r2SCAN meta-GGA predicts that orthorhombic Ge2ON2 (Cmc21, No. 36) has a volume of 13.8 Å³/atom. Measurements on it find a volume of 13.68 Å³/atom (diffraction).
DFT (PBEsol) predicts that rhombohedral CuSe2 (R-3m, No. 166) has a volume of 20.1 Å³/atom. In the lab, CuSe2 (Pnnm) shows a volume of 19.43 Å³/atom (diffraction).
r2SCAN meta-GGA gives rhombohedral NaNbTeS (R3m, No. 160) a volume of 21.4 Å³/atom.
r2SCAN meta-GGA gives tetragonal KBiF6 (P42/mcm, No. 132) a volume of 17.6 Å³/atom. In experiments on KBiF6 (P-4c2), the volume is 17.33 Å³/atom (diffraction).
r2SCAN meta-GGA predicts that triclinic TiNbO3N (P-1, No. 2) has a volume of 10.2 Å³/atom.
r²SCAN+rVV10 gives Y4Cu2O9 (I-42m) (no spin) a volume of 13.8 Å³/atom.
r2SCAN meta-GGA gives ScCu2Zn2Ga (Cmmm) a volume of 14.8 Å³/atom.
r²SCAN+D4 predicts that orthorhombic BiSbSe3 (Pmn21, No. 31) has a volume of 29.7 Å³/atom.
r2SCAN meta-GGA predicts that Mg2PdPt4Zn3 (Pmmm) has a volume of 14.6 Å³/atom.
r2SCAN meta-GGA gives rhombohedral GaAl6 (R-3m, No. 166) a volume of 16.0 Å³/atom.
r²SCAN+rVV10 gives tetragonal Rb3BP2 (P42/mnm, No. 136) a volume of 34.6 Å³/atom. Experiment gives Rb3BP2 (C2/c) a volume of 32.33 Å³/atom (diffraction).
r2SCAN meta-GGA predicts that Li6TlSb (R-3m) has a volume of 17.8 Å³/atom.
r²SCAN+rVV10 predicts that orthorhombic Ca2CuAlC2 (Ibam, No. 72) has a volume of 13.9 Å³/atom.
r²SCAN+rVV10 gives RbAu (Pm-3m) a volume of 32.7 Å³/atom. Measurements on it find a volume of 34.41 Å³/atom (293 K, diffraction).
r2SCAN meta-GGA predicts that tetragonal ErNb4C5 (I4/m, No. 87) has a volume of 11.8 Å³/atom.
r2SCAN meta-GGA gives tetragonal Zn2AlSiP4 (I-42m, No. 121) a volume of 19.5 Å³/atom.
r2SCAN meta-GGA predicts that trigonal La2MgSi2Te2 (P-3m1, No. 164) has a volume of 26.5 Å³/atom.
r2SCAN meta-GGA gives orthorhombic Nb5B8F2 (Immm, No. 71) a volume of 10.3 Å³/atom.
r2SCAN meta-GGA predicts that Cu2BeSnS4 (I-42m) has a volume of 18.3 Å³/atom.
r²SCAN+rVV10 gives LiGeSbTe3 (R3m) a volume of 29.4 Å³/atom.
r2SCAN meta-GGA predicts that tetragonal NaAgF4 (I4/mcm, No. 140) has a volume of 13.2 Å³/atom. Experimentally, it has a volume of 13.50 Å³/atom (diffraction).
r2SCAN meta-GGA gives orthorhombic MgGa2As3H3Se (Cmc21, No. 36) a volume of 20.5 Å³/atom.
r2SCAN meta-GGA gives tetragonal Ti2MoH2 (I4/mmm, No. 139) a volume of 10.6 Å³/atom.
r²SCAN+rVV10 predicts that monoclinic TiNb4Sb2Te2 (C2/m, No. 12) has a volume of 21.4 Å³/atom.